Computed values

B20 manganese monosilicide (P213)
functional: LDA
net moment: 0.49 μB per atom
experimental value: saturation moment per atom 0.2 μB (cubic B20, single crystal, SQUID magnetometry)

tetragonal PdSi (palladium monosilicide) (P4/nmm)
functional: SCAN
theoretical band gap: 0.00 eV
experimental value: PdSi (B31, Pnma): band gap 0 eV (a metal, no gap)